[PBE] NiAs-type VP: volume = 13 Å³ per atom; vs observed: volume = 13.62 Å³/atom (diffraction)
[PBEsol] Hf2TiVO8 [Cm], -2.25% uniaxial strain along [001]: volume = 13 Å³ per atom
[MACE-MPA-0 (machine-learned potential)] trigonal MgCo7O8 [P3m1, No. 156], uniaxial [0001] strain of +0.75% (remark: not the ground state): volume = 12 Å³ per atom
[MACE-MPA-0+D3(BJ) (machine-learned potential)] monoclinic ordered Hf0.25Ti0.75O2 [Cm, No. 8]: volume = 13 Å³ per atom
[LDA] cubic Y3InN4 [Pm-3m, No. 221]: volume = 14 Å³ per atom
[LDA] tetragonal ZnSnO2 [I4mm, No. 107]: volume = 15 Å³ per atom
[rev-vdW-DF2] orthorhombic CoNiGeSi [Pmm2, No. 25], -1% equibiaxial strain in (100) (remark: doubtful: it relaxed to a cell whose proportions differ from the given one's by over 8%): volume = 12 Å³ per atom
[rev-vdW-DF2] α-SnS [Pnma, No. 62]: volume = 25 Å³ per atom; vs observed: volume = 24.54 Å³/atom (diffraction)
[PBE] W3Ta [P2/m]: volume = 17 Å³ per atom
[MACE-MPA-0 (machine-learned potential)] CuAu-I ordered InGaAs2 [P-4m2]: volume = 27 Å³ per atom
[MACE-MPA-0+D3(BJ) (machine-learned potential)] orthorhombic TiGeO4 [Pmn2_1, No. 31]: volume = 10 Å³ per atom
[vdW-DF2] Sc4SeTe5 [Cm], at 4 GPa: volume = 29 Å³ per atom
[PW91] cubic Ni2AlGe [Fm-3m, No. 225]: volume = 12 Å³ per atom
[PBEsol] monoclinic In2GaTlSb4 [Pm, No. 6]: volume = 34 Å³ per atom
[PET-OMat-S (machine-learned potential)] rhombohedral NiAuAgPb [R-3m, No. 166], P = 5 GPa: volume = 17 Å³ per atom
[PBE+D4] gamma-GaSe [R3m]: volume = 24 Å³ per atom; vs observed: GaSe (P63/mmc): volume = 24.24 Å³/atom (diffraction)